Computed values

1. Al1 Ru5 W2 (Amm2, #38): GGA-PBEsol electronic DOS in a window of about ±0.2 eV centered on the Fermi energy 0.808 states/eV per atom, Hill shear modulus 107.0 GPa, isotropic Young's modulus in the Voigt–Reuss–Hill (VRH) scheme 287.2 GPa, Poisson's ratio (Voigt–Reuss–Hill average) 0.343, longitudinal sound speed in the polycrystalline material 5.780 km s⁻¹, transverse wave speed c_T in a polycrystalline solid 2.827 km s⁻¹
2. Co1 Ga2 Nb1 (P4/mmm, #123), -3% strain along the [100] axis, no transverse cell relaxation: r2SCAN+rVV10 electronic DOS in a window of about ±0.2 eV centered on the Fermi energy 0.396 states/eV per atom, ⟨v_F⟩ 4.971 10⁵ m/s, spin polarisation of the electronic states near the Fermi level 1.33 %, largest local magnetic moment (spin contribution) 0.754 μ_B
3. Cu1 In1 Ni1 Ti1 (F-43m, #216): HSEsol electronic DOS in a window of about ±0.2 eV centered on the Fermi energy 0.321 states/eV per atom, ⟨v_F⟩ 4.544 10⁵ m/s, Hill shear modulus 58.65 GPa, isotropic Young's modulus in the Voigt–Reuss–Hill (VRH) scheme 156.7 GPa, single-crystal elastic constant C11 200.7 GPa, single-crystal elastic constant C12 138.4 GPa
4. Pd1 Ta4 (Fmmm, #69): GGA-PBEsol electronic DOS in a window of about ±0.2 eV centered on the Fermi energy 1.034 states/eV per atom, Hill shear modulus 54.49 GPa, isotropic Young's modulus in the Voigt–Reuss–Hill (VRH) scheme 150.5 GPa, Poisson's ratio (Voigt–Reuss–Hill average) 0.381, longitudinal sound speed in the polycrystalline material 4.176 km s⁻¹, transverse wave speed c_T in a polycrystalline solid 1.832 km s⁻¹
5. Ca1 Cd1 Y1 Zn1 (P4mm, #99): GGA-PBEsol electronic DOS in a window of about ±0.2 eV centered on the Fermi energy 0.770 states/eV per atom, ⟨v_F⟩ 3.799 10⁵ m/s, Hill shear modulus 27.29 GPa, isotropic Young's modulus in the Voigt–Reuss–Hill (VRH) scheme 68.81 GPa, single-crystal elastic constant C11 68.19 GPa, single-crystal elastic constant C12 37.93 GPa
6. Ga1 Ni3 (I4/mmm, #139): GGA-PBEsol electronic DOS in a window of about ±0.2 eV centered on the Fermi energy 1.304 states/eV per atom, ⟨v_F⟩ 1.852 10⁵ m/s, orientationally averaged unscreened plasma frequency 4.424 eV, in-plane Drude plasma frequency 3.905 eV, Drude plasma frequency for light polarized along c 5.312 eV, direction-averaged resistivity scaling figure of merit (ρ_0λ) 8.250 10⁻¹⁶ Ω m²
7. Co3 Cu2 Fe1 (P2/m, #10): HISS electronic DOS in a window of about ±0.2 eV centered on the Fermi energy 0.233 states/eV per atom, spin polarisation of the electronic states near the Fermi level -11.16 %, largest local magnetic moment (spin contribution) 3.347 μ_B
8. Cu1 Mg2 Sc2 (I4/mmm, #139), uniaxial [100] strain of -1.5%: DFT-LDA electronic DOS in a window of about ±0.2 eV centered on the Fermi energy 0.964 states/eV per atom
9. L21 TiCo2Al: r2SCAN+SOC electronic DOS in a window of about ±0.2 eV centered on the Fermi energy 0.295 states/eV per atom, largest local magnetic moment (spin contribution) 0.810 μ_B, maximum absolute local orbital moment 0.017 μ_B; vs experimental value: ordered moment 0.35 μB (for Co)
10. TiP-type zirconium monoarsenide, pressure: 10 GPa: optPBE-vdW electronic DOS in a window of about ±0.2 eV centered on the Fermi energy 0.300 states/eV per atom
11. C1 Fe2 Si2 Y2 (C2/m, #12), pressure: 4.5 GPa: r²SCAN electronic DOS in a window of about ±0.2 eV centered on the Fermi energy 0.425 states/eV per atom
12. C1 Ge1 Si2 (Pmn21, #31), uniaxial [010] strain of -1.2%: BEEF-vdW electronic DOS in a window of about ±0.2 eV centered on the Fermi energy 0.177 states/eV per atom